Calculated properties

DFT-PBEsol run on Ni3Au2 (R-3m), (10-11) surface, 4.7 Å film finished: near-Fermi-level density of states (DOS, window half-width ≈ 0.2 eV) = 1.643 states/eV per atom, spin polarization P close to the Fermi level = -72.56 %, maximum atom-resolved spin moment = 0.799 Bohr magnetons
DFT-PBEsol run on ordered Hf0.25Zr0.75 (P6_3/mmc, No. 194) finished: a-axis length = 6.354 angstrom, c lattice constant = 5.090 angstrom, ρ_calc = 8.438 g/cc, average nearest-neighbor distance ⟨dNN⟩ = 3.134 angstrom, separation of the closest pair of atoms = 3.134 angstrom
WC run on ordered NbAs0.5P0.5 (100) surface (Imm2, No. 44), thickness t = 5.1 Å finished: electron work function = 4.31 eV
DFT-PBEsol run on Ti4C3 (R-3m, No. 166), Zn dopant on a Ti site (ZnTi) (site 2 of 2), 1 in every 16 substituted finished: a-axis length = 3.534 angstrom, c lattice constant = 23.82 angstrom, average nearest-neighbor distance at the 4-coordinate dopant site = 2.216 angstrom, change in average atomic volume = -0.605 %
DFT-PBE run on SnSiGe2 (R3m), (11-20) surface, 6.2 Å film, hydrogen-capped finished: computed energy band gap = 1.42 eV
rSCAN run on MoGeSi (110) surface (I4mm, No. 107), thickness t = 11.5 Å (remark: doubtful: it includes the strain energy of another functional's geometry) finished: surface energy σ = 2.03 J/m2
DFT-r2SCAN run on La2Hf2O7 pyrochlore (remark: doubtful: it includes the strain energy of another functional's geometry) finished: enthalpy of formation = -3.95 eV atom⁻¹
DFT-r2SCAN run on Li3LaCSe (P3m1, No. 156) finished: computed energy band gap = 1.98 eV
DFT-PBE run on AlGa2As3 (I-4m2, No. 119), neutral Al on the Ga site (AlGa), 54 atoms/cell finished: mean outward NN displacement Δr around the defect = -0.012 angstrom, largest displacement magnitude among host-lattice atoms = 0.013 angstrom
revPBE run on InGa3Al2As2Sb4 (Cm, No. 8) (remark: doubtful: it includes the strain energy of another functional's geometry) finished: enthalpy of formation = -0.21 eV atom⁻¹
HSEsol run on ordered In0.625Al0.375P0.875As0.125 (Cm, No. 8) finished: computed widest DOS gap near the Fermi level EF = 1.973 eV, computed occupied-unoccupied gap = 1.973 eV
DFT-PBEsol run on CaNi2Si (P6_3/mmc, No. 194), Cu dopant on a Ni site (CuNi), 1 in every 16 substituted finished: a-axis length = 3.960 angstrom, c lattice constant = 9.721 angstrom, average nearest-neighbor distance at the 6-coordinate dopant site = 2.397 angstrom, change in average atomic volume = 0.385 %
DFT-HSE06 run on CdSiP2, (11-20)-oriented film, thickness ≈ 8 Å, indices referred to the ordered cell, As substituted for the outermost P finished: computed direct gap Eg,dir = 1.310 eV
DFT-PBEsol run on ordered Mg0.25Cd0.75O (Pm-3m, No. 221) finished: G_VRH = 58.22 GPa, modulus of elasticity (Hill average) = 154.4 GPa, polycrystalline Poisson's ratio ν (Hill average) = 0.326, polycrystalline longitudinal sound velocity = 5.626 km/s, speed of sound (shear waves, polycrystal) = 2.856 km/s, Debye temperature from elastic constants = 412.0 K
r2SCAN+D3(BJ) run on C, substitutional N atom (NC) in a sheet, 1 in every 32 substituted (remark: doubtful: the moment doesn't fit the electron count, so bands are partly filled on this k-mesh) finished: cell spin magnetic moment = 0.556 Bohr magnetons, maximum atom-resolved spin moment = 0.072 Bohr magnetons
PBE0@PBE run on β-Si3N4 (0001) surface, thickness t = 5.8 Å finished: computed direct gap Eg,dir = 4.415 eV [lab value: bulk Si3N4 (Fd-3m): band gap 5.05 eV]